At the MACE-MPA-0 (machine-learned potential) level, Ag6InSn in P4/mmm shows a volume per atom of 19 A^3/atom.
At the PBE level, GaAlSb2 in R3m shows a volume per atom of 30 A^3/atom.
According to PBEsol, In₂PN in P4̄m2 has a volume per atom of 20 A^3/atom.
According to PBE, Cs4I3Br in Im-3m (at 1.5 GPa) has a volume per atom of 44 A^3/atom.
At the PBE level, Au₂AgSn in P6̄m2 shows a volume per atom of 23 A^3/atom.
At the r2SCAN level, MgNi₄S₆ in R3̄ (-1.5% [0001] uniaxial strain) shows a volume per atom of 15 A^3/atom.
At the PET-OMAD-S (machine-learned potential) level, InGaBi₂ in R3m shows a volume per atom of 35 A^3/atom.
According to PBEsol, InSbNi₂O₆ in R3 (-1% (0001) biaxial strain) has a volume per atom of 11 A^3/atom.
According to r2SCAN, rock salt HfN (-1.6% (001) biaxial strain) has a volume per atom of 11 A^3/atom. Experiment gives unstrained HfN (Fm-3m) a volume of 11.53 Å³/atom (diffraction).
At the r²SCAN+rVV10 level, Cd₄SSeTe₂ in Pmm2 shows a volume per atom of 25 A^3/atom.
According to PBE, Sr₂YSbO₆ in I4/m has a volume per atom of 14 A^3/atom.
At the LDA level, CuSnO₂ in P4mm shows a volume per atom of 15 A^3/atom.